Computed values

PBE run on hexagonal Cu4Zn [P-6m2, hexagonal], +3.6% shear strain between [0001] and [11-20] finished: DOS within ~0.2 eV of EF = 0.300 states/eV per atom, strain energy = 1.131 meV/atom, shear stress = 1.040 GPa
LDA run on Mo2Co [Fm-3m] finished: formation enthalpy = 0.64 eV/atom
PBEsol run on Ti2Sn2SSe7, nanosheet finished: work function = 5.77 eV
LDA run on trigonal ZrSi4C3Ge2 [P3m1, trigonal] finished: DOS within ~0.2 eV of EF = 0.293 states/eV per atom
MACE-MPA-0 (machine-learned potential) run on trigonal CSi5 [P3m1, trigonal] finished: atomic volume = 17.0 Å³/atom
SevenNet-0 (machine-learned potential) run on trigonal MnVSb2 [P-3m1, trigonal] finished: Voigt–Reuss–Hill shear modulus = 23.34 GPa, aggregate Young's modulus Y (VRH) = 64.24 GPa, elastic modulus C11 = 100.4 GPa, elastic modulus C12 = 82.55 GPa, elastic modulus C13 = 75.03 GPa, elastic modulus C33 = 110.9 GPa
rSCAN run on Au4Ge3Si3 [P-6m2] finished: DOS within ~0.2 eV of EF = 0.397 states/eV per atom
GFN1-xTB (tight binding) run on tetragonal GeSi2 [I-4m2, tetragonal], -0.5% biaxial strain in the (001) plane (remark: without LO-TO splitting) finished: highest optical phonon frequency at Γ = 437 cm⁻¹
GLLB-SC run on tetragonal GeSiO4 [I41md, tetragonal], +2.25% uniaxial strain along [001] finished: computed Eg (direct) = 4.996 eV
PBE run on cubic Ni3HgO4 [Pm-3n, cubic] (remark: without LO-TO splitting) finished: highest optical phonon frequency at Γ = 489 cm⁻¹
r2SCAN run on trigonal FePtNi [P3m1, trigonal], -2% biaxial strain in the (0001) plane finished: DOS within ~0.2 eV of EF = 0.724 states/eV per atom, average band velocity magnitude at EF = 4.641 10⁵ m/s, DOS spin polarization near EF = -59.41 %, largest single-site spin moment (m_max) = 3.008 μB
PBEsol run on monoclinic Ni3Sn2Sb2 [Cm, monoclinic], +3% biaxial strain in the (001) plane finished: DOS within ~0.2 eV of EF = 0.455 states/eV per atom, strain energy = 16.87 meV/atom, average in-plane normal stress (+ tensile, − compressive) = 4.864 GPa
SevenNet-l3i5 (machine-learned potential) run on tetragonal PbBi2ZrO6 [I-42m, tetragonal] (remark: without LO-TO splitting) finished: highest optical phonon frequency at Γ = 578 cm⁻¹
SevenNet-0 (machine-learned potential) run on hexagonal TaNbCo4 [P-6m2, hexagonal], +2.4% biaxial strain in the (0001) plane, other dimensions held finished: strain energy = 20.62 meV/atom, average in-plane normal stress (+ tensile, − compressive) = 10.17 GPa
WC run on PtSe2 [Pa-3], at 3 GPa finished: DOS within ~0.4 eV of EF = 0.566 states/eV per atom
HSE06 run on SnSiC2 [P63mc], P3m1 order with 50% unlike pairs finished: computed Eg = 1.95 eV
LDA run on tetragonal Al2Au [I4/mcm, tetragonal], on the lattice of Al2Cu finished: DOS within ~0.4 eV of EF = 0.276 states/eV per atom
PBE run on trigonal In2Al4AsPSb4 [P3m1, trigonal], +2.25% shear strain between [1-100] and [11-20] finished: mean distance to the closest neighbouring atom = 2.612 Å, minimum first-shell coordination distance d_min of As = 2.588 Å, maximum first-shell bond length around arsenic = 2.676 Å
PET-OMat-S (machine-learned potential) run on hexagonal close-packed aluminum finished: atomic volume = 16.5 Å³/atom [experimental value: Al (Fm-3m): volume = 16.60 Å³/atom (diffraction)]
PBE+D3(BJ) run on orthorhombic WMoSe4 [Pmma, orthorhombic] (remark: without LO-TO splitting) finished: highest optical phonon frequency at Γ = 339 cm⁻¹
PBE+D3(BJ) run on trigonal ScTaSe2Te2 [P3m1, trigonal], -1% uniaxial strain along [11-20] finished: unit cell dimension a = 3.562 Å, lattice parameter c = 13.56 Å, calculated density = 7.178 g/cm3, mean distance to the closest neighbouring atom = 2.695 Å, minimum first-shell coordination distance d_min of Sc = 2.568 Å, maximum first-shell bond length around scandium = 2.570 Å
PBEsol run on gallium-I (remark: doubtful) finished: lattice parameter b = 7.590 Å [experimental value: a = 4.511, b = 7.645, c = 4.517 Å (diffraction, on the paper's own axes)]
rSCAN run on hexagonal tin antimonide [P-6m2, hexagonal] finished: atomic volume = 27.2 Å³/atom [experimental value: SnSb (Fm-3m): volume = 28.79 Å³/atom (diffraction)]
LDA run on hexagonal zirconium mononitride [P63/mmc, hexagonal], -0.5% biaxial strain in the (0001) plane finished: DOS within ~0.2 eV of EF = 0.278 states/eV per atom
PBEsol run on westerveldite (iron arsenide), +1.5% biaxial strain in the (100) plane finished: maximum first-shell bond length around arsenic = 2.483 Å, out-of-plane strain ε⊥ for the (100) orientation = -1.151 %
revTPSS run on cubic Sr3AsSb [Pm-3m, cubic], at 0.5 GPa finished: effective mass of electrons = 0.05 m_e
MACE-MPA-0 (machine-learned potential) run on orthorhombic CoPt [Pmma, orthorhombic] finished: atomic volume = 13.5 Å³/atom [experimental value: CoPt (P4/mmm): volume = 13.34 Å³/atom (diffraction)]
MACE-MPA-0 (machine-learned potential) run on tetragonal KLaSn2O6 [P4/mmm, tetragonal] (remark: without LO-TO splitting) finished: highest optical phonon frequency at Γ = 705 cm⁻¹
PBEsol run on Pt3Se4Te2, nanosheet, +1% biaxial strain in its plane finished: mean distance to the closest neighbouring atom = 2.574 Å, height difference Δz between the highest and lowest atoms = 12.37 Å, minimum first-shell coordination distance d_min of Te = 2.617 Å, maximum first-shell bond length around tellurium = 2.635 Å
PBEsol run on SnGe [P63mc], +1.2% uniaxial strain along [0001] finished: atomic volume = 28.8 Å³/atom
PET-OMat-S (machine-learned potential) run on hexagonal Zr5CuSn3 [P63/mcm, hexagonal], -1.5% uniaxial strain along [0001] finished: atomic volume = 21.1 Å³/atom
HSE06 run on boron antimonide, nanosheet finished: computed Eg (direct) = 0.551 eV